Computed values

Task: estimate the r2SCAN+D3(BJ) result for AuSr$_{2}$P (space group R$\bar{3}$m) (remark: doubtful: it includes the strain energy of another functional's geometry).
Answer: enthalpy of formation -1.03 eV atom⁻¹

Q: What does DFT (PBEsol) give for TaAlSeCl4 (space group C2) (on the lattice of TaGaSeCl4)?
A: The calculated smallest direct gap is 0.673 eV.

Task: estimate the DFT (PBEsol) result for fcc Sn.
Answer: bulk modulus B$_{0}$ 56 GPa
In experiments on Sn (β-Sn (white), I41/amd), the bulk modulus is 56.6 GPa (295 K).

Task: estimate the DFT (LDA) result for MoWO6 (space group P-1).
Answer: orientationally averaged effective hole mass (harmonic average) 2.564 m_e

Task: estimate the hybrid DFT (HSE06) result for Bi$_{2}$AuNi (space group P$\bar{3}$m1).
Answer: density of electronic states g(E) within roughly 0.2 eV on either side of the Fermi level 0.342 states/eV per atom

Task: estimate the DFT (r2SCAN) result for CaLaS2 (space group P4/mmm).
Answer: basal-plane ρ$_{e}$-ph at 300 K 14.73 μΩ·cm, c-axis electron-phonon resistivity at 300 K 16.11 μΩ·cm, λ$_{e}$-ph 0.220 and electronic mean free path at T = 300 K 12.97 nm

Q: What does DFT (r2SCAN) give for Li2CuAs (space group P63/mmc)?
A: The enthalpy of formation is -0.59 eV atom⁻¹.

Q: What does vdW-DF-C09 give for Ag$_{4}$Li$_{4}$SeS$_{3}$ (space group Cm)?
A: The enthalpy of formation is -0.73 eV atom⁻¹.

Task: estimate the DD-RSH-CAM+SOC result for HfTiSn2C4 (space group P3m1) (-3% biaxial strain in the (11-20) plane, other dimensions held).
Answer: calculated E$_{gap}$ 1.78 eV

Task: estimate the MACE-MPA-0 (machine-learned potential) result for Na2ScO6Cl (space group R-3).
Answer: cell volume per atom 11.1 A^3/atom

Q: What does hybrid DFT (HSE06) give for Rb3TeF (space group Pm-3m)?
A: The calculated smallest direct gap is 2.972 eV.

Task: estimate the PET-OMAD-S (machine-learned potential) result for RuTa (space group Cmmm).
Answer: cell volume per atom 15.5 A^3/atom
In experiments on RuTa (P4/mmm), the volume is 15.37 Å³/atom (diffraction).

Q: What does SevenNet-l3i5 (machine-learned potential) give for Au$_{3}$Pt (space group C2/m) (-1.2% biaxial strain in the (001) plane)?
A: The cell volume per atom is 17.3 A^3/atom.

Task: estimate the DFT (r2SCAN) result for PdNa$_{2}$F$_{6}$ (space group P$\bar{3}$m1) (at 5 GPa).
Answer: calculated smallest direct gap 2.429 eV

Task: estimate the DD-r2SCANH result for cinnabar HgTe (+1% biaxial strain in the (11-20) plane).
Answer: calculated E$_{gap}$ 1.50 eV
In the lab, unstrained HgTe (F-43m) shows a band gap of 0 eV (a semimetal, at an unstated temperature).

Q: What does hybrid DFT (HSE06) give for GaHg$_{2}$CuS$_{4}$ (space group I$\bar{4}$)?
A: The orientationally averaged effective hole mass (harmonic average) is 0.293 m_e.